Simulation summary

TlP [Pm3̄m] by PBEsol (remark: doubtful) → Fermi-surface average of vF 9.273 10⁵ m/s
WCr3O8 [Cmmm] by PBE (remark: doubtful: it includes the strain energy of another functional's geometry) → E_form -2.07 eV per atom
CoNiB [Ima2] by BLYP → net spin moment 0.25 Bohr magnetons per atom
PbGe4S5 [I4/mmm] by PBEsol → E_form -0.28 eV per atom
ZnAl₂O₄ spinel, +3% (001) biaxial strain by rigid-ion Morse (force field) → mean atomic volume 9.5 Å³ per atom; vs observed: unstrained ZnAl2O4 (Fd-3m): volume = 9.46 Å³/atom (diffraction)
HfZr3O8 [P-4m2], -2.4% biaxial strain in the (001) plane by PBEsol → a 3.494 angstrom, c 10.46 angstrom, crystallographic density Dx 7.545 g cm⁻³, average nearest-neighbor distance 2.048 angstrom, shortest Zr–X distance (X in the first shell) 2.049 angstrom, longest Zr–X distance (X = first-shell neighbor) 2.051 angstrom
AsNbO4 [Cmmm] by LDA → calculated VBM–CBM gap 0.36 eV
PdGe [P6₃/mmc], starting from the NiAs-type structure by SCAN (remark: doubtful: it includes the strain energy of another functional's geometry) → E_form -0.42 eV per atom
Fe₂PtNi₂ [Cm], +3% (001) biaxial strain by PBEsol → mean atomic volume 12.0 Å³ per atom
Hf₃GeO₈ [Cmmm] by PBEsol → mean atomic volume 10.2 Å³ per atom
Zn₂GaAl₃O₈ [Cm], +0.8% (100) biaxial strain by SCAN (remark: doubtful) → hole conductivity effective mass (directional harmonic mean) 1.551 m_e
WMo₃S₆Se₂ [P6̄m2] by PBE+D3(BJ) → mean atomic volume 17.9 Å³ per atom
PbAs2S4 [Pnma], at 4 GPa by PBE → hole conductivity effective mass (directional harmonic mean) 0.637 m_e
Pb6OTe5 [C2/m] by PBE → crystallographic density Dx 7.920 g cm⁻³, average nearest-neighbor distance 2.953 angstrom, a 23.45 angstrom, lattice constant b 4.559 angstrom, c 7.842 angstrom, interaxial angle β in the conventional cell 108.4 deg
ReMn5Pt2 [P4/mmm], +3% biaxial strain in the (001) plane by r2SCAN+rVV10 → density of states within about 0.2 eV of the Fermi energy 0.792 states/eV per atom, spin polarization around the Fermi energy 22.68 %, largest on-site spin moment 3.869 μB
Ga₄AlAs₂Sb₃ [R3m] by PBEsol → mean atomic volume 26.4 Å³ per atom
Al₅InGa₂Sb₂As₆ [Pm] by PBEsol → me* 0.07 m_e
Pb₃Zn₃S₅Te [P3m1] by LDA (remark: doubtful: it includes the strain energy of another functional's geometry) → E_form -0.46 eV per atom
L12 Ni₃Al, at 4 GPa by LDA (remark: doubtful: the smearing may have much effect on the result) → density of states within about 0.2 eV of the Fermi energy 1.118 states/eV per atom, Fermi-surface average of vF 2.165 10⁵ m/s, largest on-site spin moment 0.001 μB; vs observed: Ni3Al (cubic Cu3Au type (L1_2), Pm-3m) at ambient pressure: ordered moment = 0.075 μB (for Ni, magnetisation)
InAlGe [P6₃/mmc] by PBEsol → lowest zone-center optical phonon frequency (negative if imaginary) -97.63 cm⁻¹
AuAsP2Se7 [C2] by PBE (remark: doubtful: it includes the strain energy of another functional's geometry) → E_form 0.05 eV per atom
RbAu₃S₂ [C2/m] by PBE → E_form -0.34 eV per atom
HgTe [P6₄22] by r2SCAN (remark: doubtful) → density of states within about 0.2 eV of the Fermi energy 0.021 states/eV per atom
W₅Mo₂C₇ [Cm] by PBE → density of states within about 0.4 eV of the Fermi energy 0.177 states/eV per atom
Sc₂Y₂AlN₅ [C2/m] by PBEsol → E_form -1.72 eV per atom
IrPdGe [P4/nmm] by PBE → lowest zone-center optical phonon frequency (negative if imaginary) 33.77 cm⁻¹
zinc-blende InN by PBEsol → mean atomic volume 15.6 Å³ per atom; vs observed: InN (P63mc): volume = 15.39 Å³/atom (diffraction)
CaCdAsI [Pmm2], at 1 GPa by r2SCAN → mean atomic volume 37.0 Å³ per atom
GaSe, sheet, -1.5% uniaxial strain in its plane, at right angles to a shortest lattice vector by PBE+D3 → valence band maximum below the vacuum level 5.83 eV
HfTa₂Nb₂C₅ [Imm2], +3% (001) biaxial strain, out-of-plane dimension fixed by PET-OMAD-S (machine-learned potential) → strain energy per atom 38.28 meV per atom, average in-plane normal stress (+ tensile, − compressive) 17.23 GPa
ferroelectric LiNbO₃ by PBEsol → energy relative to the R3̄c phase -26.47 meV per atom
CsLiTa₂O₆ [R3m] by PBE → calculated minimum direct band gap 2.738 eV